{"compound": "Na16WMo7O32", "space_group": "P-43m", "method": "r2SCAN meta-GGA", "heat of formation [eV atom⁻¹]": -2.25}
{"compound": "Rb3PdF5", "space_group": "P4/mbm", "method": "r2SCAN meta-GGA", "heat of formation [eV atom⁻¹]": -2.48}
{"compound": "beta-ZrNI", "method": "r²SCAN+D4", "heat of formation [eV atom⁻¹]": -1.65}
{"compound": "CaBe2As2", "space_group": "I4/mmm", "method": "r²SCAN+rVV10", "heat of formation [eV atom⁻¹]": -0.69}
{"compound": "trigonal BaSi2", "measured": "BaSi2 (Pnma): formation enthalpy -36.6 kcal/mol, or -0.529 eV/atom (298 K)", "method": "DFT (PBE)", "heat of formation [eV atom⁻¹]": -0.37}
{"compound": "CsRh2As2", "space_group": "I4/mmm", "method": "DFT (PBE)", "heat of formation [eV atom⁻¹]": -0.62}
{"compound": "Cu2HgS2", "space_group": "C2/m", "method": "r2SCAN meta-GGA", "heat of formation [eV atom⁻¹]": -0.19}
{"compound": "PtCu8", "space_group": "I4/mmm", "method": "r2SCAN meta-GGA", "heat of formation [eV atom⁻¹]": -0.07}
{"compound": "Ba5P3Cl", "space_group": "P63/mcm", "method": "r²SCAN+rVV10", "heat of formation [eV atom⁻¹]": -1.58}
{"compound": "YAlO3", "space_group": "R-3c", "measured": "YAlO3 (perovskite, Pnma): formation enthalpy -1813.4 kJ/mol, or -3.7589 eV/atom (298 K)", "method": "r2SCAN meta-GGA", "heat of formation [eV atom⁻¹]": -3.61}
{"compound": "CaHfIr2", "space_group": "Cmcm", "method": "r²SCAN+rVV10", "heat of formation [eV atom⁻¹]": -0.62}
{"compound": "Cs3Mg2F7", "space_group": "I4/mmm", "method": "r2SCAN meta-GGA", "heat of formation [eV atom⁻¹]": -3.40}
{"compound": "alpha-CsCl", "measured": "formation enthalpy -433 kJ/mol (CsCl type, 298 K)", "method": "r2SCAN meta-GGA", "heat of formation [eV atom⁻¹]": -2.25}
{"compound": "BaCu2MnO6", "space_group": "R-3", "method": "r²SCAN+U", "heat of formation [eV atom⁻¹]": -1.60}
{"compound": "SmGa2Al2", "space_group": "I4/mmm", "method": "r2SCAN meta-GGA", "heat of formation [eV atom⁻¹]": -0.49}
{"compound": "TlInF6", "space_group": "R-3", "method": "DFT (PBEsol)", "heat of formation [eV atom⁻¹]": -2.13}
{"compound": "Sc3RuOs2P3", "space_group": "Amm2", "method": "r2SCAN meta-GGA", "heat of formation [eV atom⁻¹]": -1.16}
{"compound": "ErRhGe", "space_group": "Pnma", "method": "r2SCAN meta-GGA", "heat of formation [eV atom⁻¹]": -1.08}
{"compound": "NaYO2", "space_group": "C2/m", "method": "r2SCAN meta-GGA", "heat of formation [eV atom⁻¹]": -3.05}
{"compound": "ThGa2", "space_group": "P4/nmm", "measured": "ThGa2 (I41/amd): formation enthalpy -165.3 kJ/mol (298.15 K, high-temperature gallium solution calorimetry)", "method": "DFT (PBE)", "heat of formation [eV atom⁻¹]": -0.43}
{"compound": "GdNiBC", "space_group": "P4/nmm", "method": "r2SCAN meta-GGA", "heat of formation [eV atom⁻¹]": -0.54}
{"compound": "BN", "space_group": "P-6m2", "measured": "BN (hexagonal, P63/mmc): formation enthalpy -254.4 kJ/mol, or -1.318 eV/atom (298 K)", "method": "r²SCAN+D4", "heat of formation [eV atom⁻¹]": -1.40}
{"compound": "natrite (Na2CO3)", "measured": "formation enthalpy -1130.7 kJ/mol (298.15 K)", "method": "r2SCAN meta-GGA", "heat of formation [eV atom⁻¹]": -1.88}
{"compound": "Cs2Ba2Mg3(CO3)6", "space_group": "R-3", "method": "HSE06+D3", "heat of formation [eV atom⁻¹]": -2.18}
{"compound": "CaMg2F6", "space_group": "Pbcn", "method": "r2SCAN meta-GGA", "heat of formation [eV atom⁻¹]": -3.97}
{"compound": "CsPt2Ge2", "space_group": "Fmmm", "method": "DFT (PBE)", "heat of formation [eV atom⁻¹]": -0.47}
{"compound": "Ag2Re3Se6", "space_group": "C2/c", "method": "r2SCAN meta-GGA", "heat of formation [eV atom⁻¹]": -0.36}
{"compound": "KCo3O6", "space_group": "P-31m", "method": "r²SCAN+U", "heat of formation [eV atom⁻¹]": -1.24}
{"compound": "LiGaGe", "space_group": "F-43m", "method": "r²SCAN+rVV10", "heat of formation [eV atom⁻¹]": -0.32}
{"compound": "LaScS3", "space_group": "Pnma", "method": "r2SCAN meta-GGA", "heat of formation [eV atom⁻¹]": -2.39}
{"compound": "IrSeI", "space_group": "P63mc", "method": "vdW-DF3-opt2", "heat of formation [eV atom⁻¹]": -0.10}
{"compound": "PtPb", "space_group": "P6/mmm", "measured": "PtPb (P63/mmc): formation enthalpy -69.39 kJ/mol (high-temperature direct synthesis calorimetry)", "method": "r2SCAN meta-GGA", "heat of formation [eV atom⁻¹]": -0.08}